Relaxed structures from a DFT study of interstitial Cr in Nb2O5 (C2/c)

They can include metastable forms and reference structures, such as a clean host or a free molecule. Learned potentials proposed many of the starting structures, and made any amorphous part.

A periodic cell (CrNb48O120), relaxed in r2SCAN:
169
Lattice="-12.7944 0 -0.0595 -3.5454 7.3394 -10.813 -3.5454 -7.3394 -10.813" pbc="T T T"
O -17.423 -0.356 -20.998
O -7.436 0.436 -20.239
O -10.258 -0.354 -19.616
O -12.78 0.288 -19.132
O -15.639 -0.272 -18.772
O -18.163 0.376 -18.287
O -11.755 -2.077 -18.247
Nb -9.951 -1.175 -17.573
Nb -6.377 -1.183 -17.57
O -8.163 -0.456 -17.567
Nb -16.354 1.27 -17.61
Nb -12.779 1.272 -17.598
O -14.566 1.996 -17.608
O -17.366 -2.077 -16.958
O -17.376 2.818 -16.979
O -10.973 0.369 -16.926
O -7.087 -2.725 -16.399
O -13.495 -0.275 -16.443
O -7.098 2.173 -16.439
O -16.344 0.287 -16.074
O -9.943 -2.163 -16.041
O -9.947 2.744 -16.037
O -12.466 -2.805 -15.554
O -12.465 2.089 -15.552
O -6.07 -0.351 -15.526
O -8.869 -4.433 -14.871
Nb -10.657 -3.709 -14.879
Nb -7.082 -3.713 -14.865
O -15.275 -1.987 -14.893
Nb -17.057 -1.257 -14.912
Nb -13.488 -1.257 -14.906
O -8.874 0.469 -14.885
Nb -10.665 1.188 -14.881
Nb -7.091 1.194 -14.889
O -15.276 2.903 -14.909
Nb -17.053 3.636 -14.918
Nb -13.489 3.633 -14.895
O -5.279 -2.799 -14.193
O -11.682 -0.355 -14.232
O -5.291 2.095 -14.213
O -11.682 4.53 -14.233
O -14.215 -4.607 -13.817
O -14.208 0.287 -13.752
O -7.816 -2.163 -13.723
O -7.805 2.736 -13.72
O -14.198 5.17 -13.731
O -17.031 -5.147 -13.356
O -17.057 -0.268 -13.38
O -17.057 4.619 -13.385
O -10.654 -2.726 -13.342
O -10.653 2.167 -13.345
O -13.158 -2.058 -12.879
O -13.182 2.798 -12.851
O -6.764 -4.522 -12.806
O -6.787 0.368 -12.838
O -6.781 5.266 -12.824
Nb -14.092 -3.663 -12.25
Nb -11.339 -6.101 -12.204
Nb -7.775 -6.055 -12.167
O -9.567 -5.343 -12.176
Nb -4.938 -3.587 -12.157
O -15.92 -2.836 -12.156
Nb -11.38 -1.175 -12.186
Nb -7.805 -1.178 -12.193
O -9.596 -0.455 -12.181
Nb -14.209 1.246 -12.2
Nb -4.984 1.274 -12.163
O -15.99 1.986 -12.203
Nb -11.384 3.703 -12.177
Nb -7.807 3.72 -12.181
O -9.593 4.434 -12.18
Nb -14.194 6.175 -12.202
Nb -4.975 6.165 -12.153
O -12.36 -4.539 -11.561
O -6.015 -2.084 -11.523
O -12.393 0.369 -11.537
O -6.006 2.816 -11.509
O -12.395 5.254 -11.54
O -14.965 -5.213 -11.161
O -14.909 -0.323 -11.062
O -8.537 -2.718 -11.019
O -8.527 2.174 -11.018
O -14.918 4.617 -11.045
O -8.5 7.077 -11.004
O -11.352 -7.059 -10.657
O -11.44 -2.167 -10.644
O -4.982 0.293 -10.624
O -11.377 2.725 -10.643
O -4.973 5.178 -10.623
O -4.835 -4.563 -10.487
Cr -15.851 -3.623 -10.269
O -13.903 2.072 -10.156
O -7.441 -5.225 -10.133
O -13.952 -2.956 -10.128
O -7.526 -0.358 -10.138
O -7.497 4.536 -10.133
Nb -14.924 -6.141 -9.485
O -10.283 -4.453 -9.48
Nb -12.06 -3.72 -9.47
Nb -8.504 -3.697 -9.484
O -4.029 -2.086 -9.527
Nb -14.951 -1.272 -9.495
Nb -5.759 -1.208 -9.459
O -10.309 0.459 -9.483
Nb -12.106 1.169 -9.483
Nb -8.538 1.206 -9.475
O -3.912 2.908 -9.456
Nb -14.916 3.627 -9.517
Nb -5.697 3.633 -9.459
O -10.308 5.365 -9.489
Nb -12.107 6.083 -9.496
Nb -8.521 6.078 -9.479
Nb -5.679 -6.155 -9.44
O -13.116 -5.257 -8.854
O -6.736 -2.793 -8.8
O -13.109 -0.381 -8.842
O -6.718 2.09 -8.81
O -13.113 4.529 -8.842
O -2.856 -4.52 -8.373
O -9.248 -2.166 -8.319
O -2.899 0.264 -8.283
O -9.242 2.74 -8.322
O -2.838 5.17 -8.289
O -12.089 2.162 -7.951
O -5.675 -5.179 -7.894
O -12.081 -2.729 -7.941
O -5.67 -0.257 -7.907
O -5.689 4.62 -7.926
O -14.608 2.807 -7.47
O -8.204 -4.525 -7.431
O -14.615 -2.061 -7.443
O -8.206 0.364 -7.439
Nb -6.412 -3.628 -6.768
O -4.621 -2.874 -6.773
Nb -12.794 -1.16 -6.794
Nb -9.228 -1.176 -6.785
O -11.01 -0.442 -6.787
Nb -6.402 1.28 -6.756
Nb -2.838 1.265 -6.763
Nb -12.806 3.712 -6.799
Nb -9.233 3.722 -6.78
O -11.02 4.441 -6.785
Nb -2.846 -3.573 -6.716
O -4.62 2.01 -6.744
O -7.425 -2.078 -6.118
O -13.826 0.37 -6.14
O -7.428 2.821 -6.114
O -9.947 -2.721 -5.618
O -3.554 -0.27 -5.584
O -9.943 2.157 -5.648
O -12.799 -2.162 -5.266
O -12.8 2.732 -5.259
O -6.399 0.284 -5.228
O -2.531 -2.802 -4.723
O -8.914 -0.365 -4.742
O -2.518 2.085 -4.7
O -5.326 -1.987 -4.07
Nb -7.118 -1.272 -4.08
O -11.736 0.45 -4.107
Nb -13.509 1.2 -4.083
Nb -9.948 1.186 -4.103
Nb -3.549 -1.242 -4.046
O -1.737 -0.348 -3.383
O -8.127 2.083 -3.43
O -4.255 0.291 -2.89
O -7.089 -0.288 -2.539
O -9.623 0.368 -2.056
O -12.441 -0.456 -1.405
O -2.419 0.393 -0.679

A periodic cell (CrNb48O120, charge +1, atomic moments summing to 0.9 μB), relaxed in r2SCAN with forces of up to 0.13 eV/Å left:
169
Lattice="-12.7944 0 -0.0595 -3.5454 7.3394 -10.813 -3.5454 -7.3394 -10.813" pbc="T T T"
O -17.416 -0.417 -21.004
O -7.426 0.43 -20.242
O -10.242 -0.357 -19.634
O -12.77 0.277 -19.157
O -15.633 -0.289 -18.796
O -11.74 -2.086 -18.257
O -18.159 0.375 -18.284
Nb -9.939 -1.192 -17.585
Nb -6.384 -1.216 -17.56
O -8.153 -0.462 -17.575
Nb -16.313 1.265 -17.622
Nb -12.751 1.262 -17.625
O -14.541 1.993 -17.624
O -17.361 -2.083 -16.969
O -17.361 2.799 -16.992
O -10.963 0.357 -16.944
O -13.495 -0.284 -16.472
O -7.077 2.152 -16.454
O -7.109 -2.746 -16.434
O -16.326 0.272 -16.089
O -9.94 2.729 -16.058
O -9.941 -2.168 -16.046
O -12.468 -2.806 -15.559
O -12.452 2.071 -15.576
O -6.064 -0.365 -15.536
O -8.892 -4.446 -14.885
Nb -10.675 -3.709 -14.882
Nb -7.113 -3.726 -14.886
O -15.266 -2.006 -14.886
Nb -17.04 -1.261 -14.928
Nb -13.488 -1.25 -14.931
O -8.864 0.455 -14.896
Nb -10.652 1.175 -14.9
Nb -7.079 1.183 -14.899
O -15.264 2.89 -14.938
Nb -17.043 3.627 -14.926
Nb -13.476 3.613 -14.942
O -11.675 4.523 -14.26
O -5.304 -2.802 -14.245
O -11.68 -0.366 -14.243
O -5.276 2.081 -14.223
O -14.227 -4.648 -13.786
O -14.198 0.299 -13.779
O -14.205 5.158 -13.79
O -7.816 -2.168 -13.735
O -7.793 2.728 -13.74
O -17.045 -5.169 -13.382
O -17.051 -0.284 -13.387
O -10.644 2.16 -13.366
O -17.04 4.609 -13.394
O -10.664 -2.729 -13.342
O -13.173 -2.071 -12.895
O -13.167 2.814 -12.885
O -6.804 -4.535 -12.839
O -6.779 0.364 -12.848
O -6.765 5.253 -12.84
Nb -14.065 -3.666 -12.271
Nb -5.023 -3.585 -12.261
Nb -14.189 6.123 -12.253
Nb -11.349 -6.128 -12.211
Nb -7.793 -6.087 -12.182
O -9.583 -5.367 -12.184
Nb -11.377 -1.165 -12.198
Nb -7.806 -1.176 -12.205
O -9.596 -0.452 -12.177
Nb -14.192 1.277 -12.241
Nb -4.969 1.265 -12.175
O -15.982 1.995 -12.234
Nb -11.359 3.707 -12.215
Nb -7.789 3.708 -12.2
O -9.575 4.436 -12.207
Nb -4.965 6.159 -12.167
O -15.921 -2.965 -12.09
O -12.384 -4.562 -11.557
O -12.393 0.38 -11.562
O -12.381 5.246 -11.555
O -6.01 -2.07 -11.531
O -5.991 2.803 -11.521
O -14.914 -0.281 -11.106
O -14.904 4.598 -11.069
O -14.959 -5.2 -10.989
O -8.529 -2.72 -11.039
O -8.515 2.172 -11.034
O -8.498 7.053 -11.021
O -11.359 -7.09 -10.663
O -11.485 -2.167 -10.662
O -11.36 2.734 -10.669
O -4.952 0.274 -10.633
O -4.962 5.171 -10.637
O -4.857 -4.559 -10.542
Cr -15.935 -3.666 -10.224
O -13.889 2.08 -10.179
O -7.475 4.525 -10.151
O -7.451 -5.237 -10.15
O -14.033 -2.917 -10.139
O -7.499 -0.361 -10.143
Nb -5.67 -6.146 -9.472
O -10.309 -4.424 -9.507
Nb -12.099 -3.717 -9.485
Nb -8.511 -3.705 -9.505
Nb -5.721 -1.224 -9.468
Nb -14.899 -1.123 -9.497
O -10.291 0.46 -9.5
Nb -12.07 1.201 -9.507
Nb -8.515 1.199 -9.493
O -3.894 2.903 -9.469
Nb -14.902 3.621 -9.529
Nb -5.68 3.624 -9.473
O -10.263 5.319 -9.488
Nb -12.035 6.028 -9.5
Nb -8.478 6.068 -9.487
Nb -14.861 -6.321 -9.446
O -3.953 -2.08 -9.438
O -13.093 4.52 -8.858
O -13.12 -5.278 -8.846
O -6.714 -2.793 -8.826
O -13.09 -0.348 -8.848
O -6.708 2.087 -8.821
O -2.877 -4.522 -8.419
O -9.233 -2.166 -8.35
O -2.879 0.327 -8.291
O -9.234 2.734 -8.331
O -2.819 5.18 -8.306
O -12.098 -2.733 -7.955
O -12.068 2.173 -7.963
O -5.675 -5.174 -7.925
O -5.673 -0.267 -7.926
O -5.674 4.613 -7.94
O -8.194 -4.53 -7.457
O -14.619 -2.076 -7.455
O -8.201 0.364 -7.45
O -14.6 2.823 -7.474
Nb -6.395 -3.632 -6.782
O -4.594 -2.909 -6.764
Nb -12.795 -1.169 -6.798
Nb -9.221 -1.183 -6.813
O -11.006 -0.456 -6.8
Nb -6.407 1.28 -6.766
O -4.629 2.014 -6.75
Nb -12.795 3.703 -6.8
Nb -9.229 3.716 -6.793
O -11.013 4.446 -6.791
Nb -2.815 -3.612 -6.739
Nb -2.839 1.296 -6.739
O -7.415 -2.084 -6.139
O -13.822 0.365 -6.146
O -7.433 2.816 -6.117
O -9.934 -2.738 -5.659
O -3.546 -0.275 -5.6
O -9.944 2.157 -5.644
O -12.789 -2.168 -5.272
O -12.793 2.724 -5.263
O -6.394 0.277 -5.242
O -8.909 -0.38 -4.764
O -2.515 -2.818 -4.741
O -2.522 2.086 -4.706
O -5.317 -2.001 -4.088
Nb -7.101 -1.283 -4.101
Nb -3.535 -1.26 -4.07
O -11.724 0.433 -4.112
Nb -13.498 1.177 -4.103
Nb -9.934 1.155 -4.122
O -1.732 -0.365 -3.399
O -8.144 2.077 -3.428
O -4.257 0.269 -2.908
O -7.094 -0.299 -2.554
O -9.627 0.34 -2.062
O -12.422 -0.472 -1.408
O -2.419 0.385 -0.702

A periodic cell (CrNb48O120, charge +3, atomic moments summing to 2.7 μB), relaxed in r2SCAN:
169
Lattice="-12.7944 0 -0.0595 -3.5454 7.3394 -10.813 -3.5454 -7.3394 -10.813" pbc="T T T"
O -17.435 -0.408 -21.003
O -7.447 0.46 -20.265
O -10.242 -0.361 -19.616
O -12.766 0.281 -19.152
O -15.654 -0.279 -18.794
O -11.744 -2.083 -18.252
O -18.177 0.392 -18.278
Nb -9.94 -1.2 -17.56
O -8.159 -0.458 -17.561
Nb -16.305 1.289 -17.613
Nb -12.744 1.262 -17.616
O -14.538 2 -17.604
Nb -6.393 -1.214 -17.547
O -17.376 -2.084 -16.957
O -17.359 2.808 -16.968
O -10.97 0.353 -16.929
O -13.504 -0.283 -16.474
O -7.123 -2.745 -16.425
O -7.081 2.16 -16.431
O -16.325 0.276 -16.084
O -9.937 -2.168 -16.018
O -9.936 2.72 -16.047
O -12.468 -2.802 -15.56
O -12.45 2.07 -15.563
O -6.069 -0.369 -15.525
O -8.899 -4.445 -14.874
Nb -10.695 -3.7 -14.869
Nb -7.141 -3.712 -14.877
O -15.277 -1.997 -14.88
Nb -17.044 -1.229 -14.929
Nb -13.5 -1.24 -14.932
O -8.868 0.455 -14.869
Nb -10.655 1.173 -14.883
Nb -7.085 1.187 -14.884
O -15.259 2.887 -14.914
Nb -17.039 3.615 -14.894
Nb -13.474 3.615 -14.939
O -5.271 -2.817 -14.191
O -11.687 -0.376 -14.222
O -5.281 2.076 -14.204
O -11.67 4.525 -14.247
O -14.258 -4.621 -13.809
O -14.197 0.307 -13.776
O -14.205 5.17 -13.8
O -7.799 -2.166 -13.716
O -7.794 2.734 -13.726
O -17.05 -5.192 -13.373
O -17.049 -0.285 -13.374
O -10.649 2.164 -13.353
O -17.048 4.605 -13.367
O -10.688 -2.732 -13.324
O -13.216 -2.083 -12.885
O -13.166 2.833 -12.879
O -6.791 -4.541 -12.813
O -6.781 0.365 -12.823
O -6.77 5.262 -12.822
Nb -14.086 -3.675 -12.296
Nb -5.091 -3.628 -12.281
Nb -14.199 6.123 -12.256
Nb -11.37 -6.133 -12.214
O -9.604 -5.359 -12.172
Nb -11.382 -1.154 -12.193
Nb -7.802 -1.163 -12.183
O -9.602 -0.46 -12.152
Nb -14.186 1.305 -12.249
Nb -4.967 1.27 -12.155
O -15.985 2.003 -12.228
Nb -11.346 3.735 -12.224
Nb -7.781 3.708 -12.186
O -9.571 4.448 -12.192
Nb -4.966 6.162 -12.151
Nb -7.837 -6.129 -12.147
O -15.995 -3.04 -12.026
O -12.398 0.387 -11.559
O -12.382 5.259 -11.554
O -12.448 -4.546 -11.543
O -5.998 -2.084 -11.53
O -5.994 2.806 -11.503
O -14.915 -0.246 -11.074
O -14.91 4.598 -11.077
O -8.519 -2.721 -11.024
O -8.516 2.17 -11.021
O -8.507 7.042 -11.008
O -14.965 -5.156 -10.932
O -11.377 -7.078 -10.659
O -11.531 -2.168 -10.662
O -11.348 2.753 -10.662
O -4.878 -4.514 -10.563
O -4.94 0.27 -10.62
O -4.969 5.181 -10.615
O -13.885 2.091 -10.171
O -7.461 -5.237 -10.142
Cr -15.955 -3.689 -10.142
O -14.13 -2.845 -10.088
O -7.474 -0.362 -10.132
O -7.482 4.526 -10.125
Nb -5.714 -6.169 -9.461
O -10.325 -4.405 -9.478
Nb -12.101 -3.713 -9.478
Nb -8.513 -3.693 -9.488
Nb -5.713 -1.223 -9.452
Nb -14.85 -1.029 -9.45
O -10.289 0.459 -9.49
Nb -8.504 1.205 -9.478
Nb -12.035 1.257 -9.523
O -3.893 2.907 -9.455
Nb -14.904 3.632 -9.529
Nb -5.675 3.631 -9.455
O -10.275 5.313 -9.472
Nb -12.047 6.036 -9.492
Nb -8.497 6.046 -9.457
Nb -14.87 -6.336 -9.414
O -3.875 -2.012 -9.43
O -13.096 -0.338 -8.85
O -13.101 4.524 -8.851
O -13.126 -5.265 -8.828
O -6.702 -2.793 -8.822
O -6.704 2.084 -8.807
O -2.887 -4.532 -8.365
O -9.225 -2.155 -8.349
O -2.92 0.333 -8.28
O -9.23 2.731 -8.326
O -2.82 5.195 -8.301
O -12.118 -2.717 -7.958
O -12.07 2.177 -7.956
O -5.678 -5.166 -7.937
O -5.671 -0.272 -7.914
O -5.678 4.61 -7.914
O -14.605 2.814 -7.461
O -8.192 -4.524 -7.447
O -14.616 -2.054 -7.415
O -8.193 0.365 -7.435
Nb -6.397 -3.637 -6.766
O -4.597 -2.903 -6.752
Nb -12.791 -1.18 -6.756
Nb -9.223 -1.187 -6.802
O -11 -0.46 -6.788
Nb -6.424 1.279 -6.753
Nb -12.801 3.713 -6.784
Nb -9.238 3.712 -6.783
O -11.017 4.444 -6.788
Nb -2.816 -3.588 -6.7
Nb -2.851 1.323 -6.698
O -4.626 2.015 -6.736
O -7.409 -2.084 -6.115
O -13.826 0.367 -6.148
O -7.431 2.817 -6.109
O -9.928 -2.744 -5.661
O -3.548 -0.269 -5.583
O -9.942 2.152 -5.646
O -12.799 2.723 -5.255
O -12.778 -2.165 -5.231
O -6.4 0.284 -5.224
O -8.91 -0.383 -4.759
O -2.516 -2.818 -4.717
O -2.535 2.093 -4.7
O -5.316 -1.998 -4.062
Nb -7.09 -1.285 -4.096
Nb -3.528 -1.256 -4.053
O -11.724 0.431 -4.108
Nb -9.929 1.139 -4.129
Nb -13.496 1.168 -4.102
O -1.74 -0.366 -3.389
O -8.17 2.086 -3.419
O -4.273 0.275 -2.894
O -7.116 -0.289 -2.544
O -9.647 0.359 -2.062
O -12.428 -0.465 -1.407
O -2.43 0.393 -0.688

A periodic cell (CrNb48O120, charge +5, atomic moments summing to 0.9 μB), relaxed in r2SCAN:
169
Lattice="-12.7944 0 -0.0595 -3.5454 7.3394 -10.813 -3.5454 -7.3394 -10.813" pbc="T T T"
O -17.448 -0.394 -21.025
O -7.448 0.496 -20.312
Nb -18.417 0.951 -20.166
O -10.236 -0.401 -19.596
O -12.748 0.275 -19.168
O -15.676 -0.246 -18.821
O -11.748 -2.091 -18.26
O -18.207 0.421 -18.275
Nb -16.268 1.371 -17.687
O -8.168 -0.464 -17.586
Nb -12.714 1.24 -17.628
O -14.51 2.035 -17.637
Nb -9.937 -1.237 -17.543
Nb -6.414 -1.249 -17.54
O -17.363 -2.06 -16.982
O -17.351 2.834 -16.999
O -10.963 0.339 -16.938
O -13.51 -0.275 -16.491
O -7.073 2.157 -16.489
O -7.141 -2.761 -16.448
O -16.279 0.357 -16.112
O -9.922 2.716 -16.067
O -9.917 -2.176 -15.99
O -12.468 -2.796 -15.566
O -6.065 -0.358 -15.551
O -12.431 2.07 -15.58
Nb -16.977 -1.093 -15.036
Nb -13.448 3.619 -14.956
O -8.942 -4.49 -14.9
Nb -7.22 -3.757 -14.907
Nb -10.741 -3.695 -14.867
O -15.272 -1.989 -14.903
Nb -13.499 -1.224 -14.941
O -8.851 0.46 -14.889
Nb -10.641 1.179 -14.89
Nb -7.081 1.21 -14.919
O -15.24 2.885 -14.922
Nb -17.003 3.617 -14.896
O -5.225 -2.788 -14.278
O -11.661 4.53 -14.259
O -11.677 -0.377 -14.23
O -5.27 2.085 -14.232
O -14.26 -4.626 -13.778
O -14.188 0.314 -13.788
O -7.776 2.742 -13.752
O -14.2 5.172 -13.826
O -7.762 -2.196 -13.727
O -17.042 -0.286 -13.405
O -10.636 2.168 -13.361
O -17.037 4.615 -13.377
O -17.028 -5.198 -13.323
O -10.691 -2.743 -13.316
O -13.215 -2.069 -12.896
O -13.153 2.84 -12.889
O -6.759 -4.518 -12.835
O -6.767 0.355 -12.846
O -6.76 5.27 -12.824
Nb -5.069 -3.495 -12.537
Nb -14.077 -3.648 -12.287
Nb -14.181 1.32 -12.261
O -15.984 2 -12.252
Nb -14.196 6.112 -12.278
Nb -11.365 -6.139 -12.222
O -9.592 -5.352 -12.16
Nb -7.793 -1.161 -12.203
Nb -11.375 -1.133 -12.214
O -9.583 -0.464 -12.182
Nb -4.962 1.265 -12.171
Nb -11.336 3.743 -12.235
Nb -7.769 3.704 -12.202
O -9.556 4.447 -12.197
Nb -4.954 6.164 -12.152
Nb -7.824 -6.1 -12.125
O -16.009 -3.04 -11.974
O -12.388 0.394 -11.574
O -12.377 5.267 -11.557
O -12.473 -4.551 -11.54
O -5.959 -2.107 -11.539
O -5.981 2.798 -11.514
O -14.904 -0.242 -11.098
O -14.903 4.595 -11.092
O -8.504 -2.721 -11.044
O -8.499 2.157 -11.041
O -8.469 7.058 -10.993
O -15.022 -5.074 -10.864
O -11.38 -7.07 -10.663
O -11.539 -2.158 -10.679
O -11.339 2.76 -10.672
O -4.907 0.246 -10.643
O -4.969 5.189 -10.614
O -4.782 -4.393 -10.473
O -7.407 -5.214 -10.15
O -7.45 -0.38 -10.158
O -13.879 2.091 -10.184
Cr -16.086 -3.781 -10.131
O -14.164 -2.84 -10.12
O -7.48 4.517 -10.136
O -10.32 -4.399 -9.497
Nb -12.083 -3.687 -9.506
Nb -8.51 -3.667 -9.494
Nb -5.7 -1.219 -9.473
Nb -14.819 -1.028 -9.479
O -10.279 0.454 -9.51
Nb -8.493 1.2 -9.495
Nb -12.018 1.27 -9.537
O -3.886 2.906 -9.46
Nb -14.897 3.632 -9.543
Nb -5.665 3.626 -9.461
O -10.29 5.302 -9.488
Nb -12.056 6.036 -9.505
Nb -8.517 6.011 -9.468
Nb -5.77 -6.241 -9.445
O -3.829 -2.087 -9.445
O -13.084 -0.337 -8.865
O -13.104 4.533 -8.859
O -13.155 -5.238 -8.839
O -6.683 -2.794 -8.843
O -6.697 2.075 -8.823
O -2.923 -4.444 -8.466
O -9.211 -2.154 -8.366
O -2.931 0.303 -8.29
O -9.231 2.721 -8.345
O -2.815 5.211 -8.321
O -5.659 -5.173 -7.965
O -12.113 -2.704 -7.978
O -12.072 2.176 -7.962
O -5.661 -0.277 -7.938
O -5.679 4.589 -7.909
O -8.173 -4.533 -7.47
O -8.179 0.356 -7.453
O -14.603 2.813 -7.472
O -14.602 -2.051 -7.432
Nb -6.407 -3.647 -6.788
O -4.59 -2.893 -6.79
Nb -12.774 -1.162 -6.761
Nb -9.211 -1.182 -6.808
O -10.987 -0.452 -6.796
Nb -6.417 1.285 -6.764
Nb -12.801 3.709 -6.788
Nb -9.243 3.693 -6.799
O -11.02 4.439 -6.802
Nb -2.84 1.31 -6.725
O -4.614 2.004 -6.741
Nb -2.819 -3.497 -6.611
O -7.398 -2.092 -6.13
O -13.823 0.37 -6.145
O -7.437 2.811 -6.12
O -9.916 -2.746 -5.682
O -3.544 -0.266 -5.579
O -9.949 2.161 -5.635
O -12.778 -2.165 -5.247
O -6.394 0.276 -5.243
O -12.815 2.736 -5.245
O -8.909 -0.379 -4.771
O -2.525 -2.804 -4.736
O -2.542 2.097 -4.693
O -5.305 -1.991 -4.063
Nb -7.081 -1.276 -4.107
O -11.737 0.437 -4.112
Nb -9.935 1.134 -4.126
Nb -13.496 1.184 -4.09
Nb -3.543 -1.205 -4.024
O -1.735 -0.352 -3.385
O -8.184 2.083 -3.412
O -4.269 0.307 -2.884
O -7.104 -0.282 -2.55
O -9.643 0.356 -2.066
O -12.42 -0.462 -1.413
O -2.395 0.431 -0.68

A periodic cell (CrNb20O50, charge +6), relaxed in HSE06 with forces of up to 0.16 eV/Å left:
71
Lattice="6.3972 -7.3394 0.0298 -7.8231 -2.4465 5.3619 -4.9713 -7.3394 -5.4214" pbc="T T T"
Nb -0.714 -13.376 -4.151
Nb -3.667 -11.089 -4.197
O -5.361 -6.808 -4.147
Nb -3.655 -6.071 -3.99
O -1.656 -10.099 -3.451
O -1.733 -15.005 -3.414
O -4.198 -9.577 -2.96
O 2.07 -11.943 -2.832
O -0.715 -12.52 -2.586
O -7.206 -10.038 -2.639
O -0.731 -7.601 -2.586
O -3.258 -7.027 -2.067
O -3.188 -11.905 -2.042
O 3.152 -9.43 -2.047
Nb -1.53 -10.838 -1.757
Nb -4.223 -8.593 -1.477
O -6.027 -12.76 -1.373
Nb 2.256 -10.918 -1.378
Nb -7.774 -8.461 -1.419
O -6.002 -7.893 -1.417
Nb -1.447 -6.139 -1.361
Nb -4.236 -13.422 -1.326
Nb 2.111 -6.157 -1.34
O 0.32 -5.478 -1.349
O 0.305 -10.449 -1.14
O -2.427 -9.49 -0.758
O -2.387 -14.29 -0.711
O -8.858 -11.846 -0.739
O 3.929 -7.004 -0.714
O -2.598 -4.597 -0.699
O -4.92 -10.084 -0.237
O 1.432 -7.623 -0.165
O 1.421 -2.756 -0.235
O -4.905 -14.896 -0.103
O -7.876 -14.376 0.036
O -5.145 -5.026 0.014
O -7.822 -9.459 0.102
O -1.454 -7.148 0.12
O -1.636 -2.206 0.104
O -1.227 -11.735 0.356
O -3.827 -12.547 0.628
O -10.389 -10.095 0.636
O -3.952 -7.766 0.609
O 2.418 -5.231 0.669
O -4.228 -2.844 0.7
Cr 0.23 -11.176 0.807
Nb -8.366 -10.93 1.237
O -6.682 -11.69 1.348
Nb -4.875 -10.991 1.277
O -0.268 -9.459 1.255
Nb -2.122 -8.608 1.315
O -6.737 -6.781 1.298
O -0.465 -4.393 1.271
Nb -2.23 -3.717 1.332
Nb 1.557 -8.395 1.434
Nb -8.638 -6.244 1.361
Nb -4.92 -6.457 1.465
O -3.135 -10.121 1.972
O -9.586 -7.691 2.038
O -3.304 -5.236 2.014
O -5.9 -4.367 2.274
O -5.631 -9.477 2.476
O 0.648 -7.098 2.583
O -2.197 -7.592 2.75
O -8.591 -5.176 2.784
O -4.74 -6.941 3.319
O -4.701 -2.097 3.394
Nb -2.867 -10.975 4.037
O -1.049 -10.343 4.047
Nb -2.846 -5.992 3.991
Nb -5.649 -3.429 4.327

A periodic cell (CrNb20O50, charge +4, net moment 2 μB), relaxed in HSE06 with forces of up to 0.24 eV/Å left:
71
Lattice="6.3972 -7.3394 0.0298 -7.8231 -2.4465 5.3619 -4.9713 -7.3394 -5.4214" pbc="T T T"
Nb -3.508 -11.006 -4.084
O -5.307 -6.794 -4.069
Nb -0.768 -13.517 -4.017
Nb -3.504 -6.365 -3.908
O -1.734 -15.015 -3.365
O -1.713 -10.113 -3.394
O 2.059 -11.849 -2.955
O -4.202 -9.487 -2.873
O -0.759 -12.498 -2.56
O -7.143 -10.063 -2.617
O -0.747 -7.599 -2.603
O -3.25 -11.895 -2.076
O -3.271 -6.96 -2.032
O 3.149 -9.432 -1.939
Nb -4.111 -13.44 -1.447
Nb -7.828 -8.588 -1.397
O -6.056 -7.921 -1.368
Nb -1.4 -6.032 -1.375
Nb -1.435 -10.967 -1.347
Nb 2.164 -10.938 -1.312
O 0.363 -10.347 -1.301
Nb -4.261 -8.572 -1.348
Nb 2.149 -6.11 -1.263
O 0.382 -5.417 -1.311
O -6.069 -12.902 -1.191
O -8.821 -11.927 -0.751
O -2.535 -14.375 -0.704
O -2.459 -9.443 -0.715
O 3.997 -6.962 -0.663
O -2.451 -4.545 -0.72
O -4.956 -10.06 -0.173
O -4.947 -5.183 -0.204
O 1.476 -2.716 -0.16
O 1.495 -7.596 -0.096
O -5.045 -14.866 0.008
O -1.622 -11.989 0.111
O -7.841 -9.577 0.09
O -1.456 -7.056 0.106
O -1.424 -2.149 0.145
O -7.653 -14.257 0.225
Cr -6.104 -13.553 0.639
O -10.342 -10.163 0.618
O -3.948 -2.803 0.641
O -4.209 -12.626 0.73
O -3.962 -7.671 0.667
O 2.534 -5.199 0.68
O -6.688 -11.851 1.324
Nb -8.517 -11.06 1.311
O -0.351 -9.257 1.307
Nb -2.105 -8.525 1.285
O -6.815 -6.803 1.281
Nb -8.596 -6.166 1.321
Nb -5.027 -6.172 1.261
Nb -2.085 -3.646 1.281
Nb -4.861 -10.859 1.406
Nb 1.435 -8.649 1.363
O -0.329 -4.335 1.359
O -3.165 -10.113 1.987
O -9.596 -7.697 2.001
O -3.105 -5.244 2.005
O 0.709 -7.085 2.532
O -5.626 -4.665 2.503
O -5.733 -9.519 2.564
O -2.14 -7.634 2.822
O -8.611 -5.146 2.771
O -4.665 -2.125 3.34
O -4.63 -7.019 3.386
Nb -2.986 -6.021 3.774
Nb -2.838 -10.947 4.039
O -1.051 -10.337 4.02
Nb -5.676 -3.657 3.972
